Computed values

PET-MAD-S 1.6 (machine-learned potential) predicts that Nb4Se3S3 (space group Pm) (1 + 1 superlattice) has an enthalpy of formation of -1.14 eV atom⁻¹.

MS-PBEl gives LaGaTeSe (space group Pm) (4 + 4 superlattice) (remark: doubtful: it includes the strain energy of another functional's geometry) an enthalpy of formation of -1.24 eV atom⁻¹.

PBEsol predicts that ScNbO4 (space group P21212) has an enthalpy of formation of -3.11 eV atom⁻¹.

r²SCAN predicts that NiTi (space group P21/m) (remark: doubtful) has an atomic volume of 13.5 Å3/atom. In the lab, it shows a volume of 13.64 Å³/atom (diffraction).

vdW-DF-C09 gives yttrium carbide (Y5C) (space group R-3m) a calculated VBM–CBM gap of 0.00 eV.

r²SCAN+rVV10 predicts that vanadium chromium nitride (VCrN) (space group P-31m) (2 + 2 superlattice) has an atomic volume of 9.8 Å3/atom.

r²SCAN predicts that Be4CoAl (space group F-43m) has an effective mass of electrons of 4.43 mₑ.

PBEsol gives Ba2SrMgSe2S2 (space group Pm) (3 + 3 superlattice) an atomic volume of 28.4 Å3/atom.

RPA@r²SCAN gives cerium sulfide (CeS2) (space group Fm-3m) an enthalpy of formation of -2.02 eV atom⁻¹. In experiments on CeS2 (phase not stated), the formation enthalpy is -153.9 kcal/mol (298 K).

rSCAN predicts that Li2Cd2Ag (space group P4/m) (1 + 1 superlattice) (remark: doubtful: it includes the strain energy of another functional's geometry) has an enthalpy of formation of -0.20 eV atom⁻¹.

PBEsol gives HfZrInN (space group P2/m) (1 + 1 superlattice) an atomic volume of 16.7 Å3/atom.

HSE06 gives Ca2CdZnSe2S2 (space group Pmm2) (1 + 1 superlattice) a mass density of 3.494 g/cm³, an average nearest-neighbour interatomic distance of 2.550 Å, an a of 4.339 Å, a lattice constant b of 8.515 Å, a unit-cell parameter c of 6.173 Å and a mean nearest-neighbour (NN) distance of selenium for a coordination number of 4 of 2.702 Å.

HSE06+D3(BJ) predicts that niobium telluride (NbTe2) (space group P-6m2) has a DOS within ~0.4 eV of EF of 0.660 states/eV per atom.

PBEsol+DMFT predicts that intermetallic Zr4NiCo (space group I422) has a largest lasting magnetic moment of any d shell in the paramagnetic regime of 0.157 Bohr magnetons, a highest instantaneous on-site magnetic moment of the d electrons of 1.437 Bohr magnetons and a quasiparticle mass renormalization of 1.088.

PBEsol+U gives rutile GeO2 a calculated VBM–CBM gap of 1.56 eV. In the lab, it shows a band gap of 4.68 eV (rutile).

PET-OMat-S (machine-learned potential) predicts that Cr2CN (space group P-6m2) (1 + 1 superlattice) has a Debye temperature derived from elastic moduli of 940.5 K.

r²SCAN predicts that Sc2SeSF2 (space group P2_1/m) (2 + 2 superlattice) has an enthalpy of formation of -2.94 eV atom⁻¹.

vdW-DF3-opt1 gives hexagonal close-packed Sn a DOS within ~0.4 eV of EF of 0.546 states/eV per atom.

MACE-MPA-0+D3(BJ) (machine-learned potential) predicts that Y2H2ClI3 (space group P3m1) has a C44 of 8.44 GPa and a Poisson's ratio (Hill) of 0.225.

HSE06 predicts that TiSiO4 (space group I4_1/amd) (remark: doubtful) has an effective mass of electrons of 4.43 mₑ.

TASK gives lanthanum zinc silicide (LaZnSi) (space group I4_1md) a DOS within ~0.4 eV of EF of 0.510 states/eV per atom.

PET-OMat-S (machine-learned potential) gives In2Al2PNSb2 (space group P-4m2) (2 + 2 superlattice) an atomic volume of 24.5 Å3/atom.

PBEsol gives intermetallic RhIn2 (space group P4/mmm) an atomic volume of 20.8 Å3/atom.

revTPSS gives intermetallic OsRuAl4 (space group Pmc2_1) (1 + 1 superlattice) a DOS within ~0.4 eV of EF of 0.384 states/eV per atom.